| crystal | space group | functional | result | measured |
|---|---|---|---|---|
| IrRuCrGe | F-43m, No. 216 | DFT-PBE | maximum magnetic moment on an individual atom 2.55 Bohr magnetons; spontaneous magnetization 0.63 T; unsigned degree of spin polarisation at EF 99 %; lowest energy among non-FM spin configurations, referenced to FM 1 meV per magnetic atom | - |
| CuCaBa | P63/mmc, No. 194 | DFT-r2SCAN | calculated electronic band gap 0.00 eV | - |
| CrLi3Cs2O4 | Ibam, No. 72 | DFT-r2SCAN | calculated minimum direct energy gap 1.36 eV | - |
| MgGa2O7B2 | C2, No. 5 | DFT-HSE06 | calculated minimum direct energy gap 5.70 eV; D_calc 3.32 g cm⁻³; E_hull (compound itself excluded from the hull) 45 meV per atom | - |
| MoNbSi4 | P6222, No. 180 | DFT-r2SCAN | magnetic moment per atom 0.00 μB per atom | - |
| YRhP | P63/mmc | DFT-PBE | E_form -1.25 eV per atom | - |
| La3N2Br3 | C2/m, No. 12 | DFT-HSE06 | calculated minimum direct energy gap 2.79 eV; D_calc 4.99 g cm⁻³ | - |
| lithium magnesium orthosilicate | Pc, No. 7 | DFT-PBEsol | volume per atom 10.3 Å3/atom | Li2MgSiO4 (P21/c): volume = 10.51 Å³/atom (diffraction) |
| iron monoboride | Cmcm, No. 63 | DFT-PBE | E_form -0.38 eV per atom | FeB (orthorhombic, Pnma): formation enthalpy = -72.8 kJ/mol (298 K) |
| NaCl·H2O | Pmma, No. 51 | r²SCAN+rVV10 | D_calc 1.85 g cm⁻³; E_hull (compound itself excluded from the hull) 14 meV per atom; crystal binding energy relative to isolated atoms 3.48 eV per atom | - |
| BeNi8ThSi4 | I4/mcm, No. 140 | DFT-PBEsol | magnetic moment per atom 0.00 μB per atom | - |
| Zn3PtTm2 | R-3m, No. 166 | DFT-r2SCAN | E_form -0.67 eV per atom | - |
| NbLu2NaO6 | Pc, No. 7 | DFT-HSE06 | calculated minimum direct energy gap 5.31 eV; D_calc 7.48 g cm⁻³ | - |
| CrBS3 | R-3, No. 148 | DFT-PBE | D_calc 2.67 g cm⁻³; E_hull (compound itself excluded from the hull) 36 meV per atom; crystal binding energy relative to isolated atoms 4.45 eV per atom | - |
| SbAsS3 | Pnn2 | r²SCAN+rVV10 | D_calc 3.90 g cm⁻³; E_hull (compound itself excluded from the hull) 22 meV per atom; crystal binding energy relative to isolated atoms 3.24 eV per atom | SbAsS3 (getchellite, P21/c): density = 4.01 g/cm³ (X-ray density from cell) |
| iron arsenide | P4/nmm, No. 129 | DFT-r2SCAN | volume per atom 21.1 Å3/atom | FeAs (Pnma): volume = 13.81 Å³/atom (diffraction) |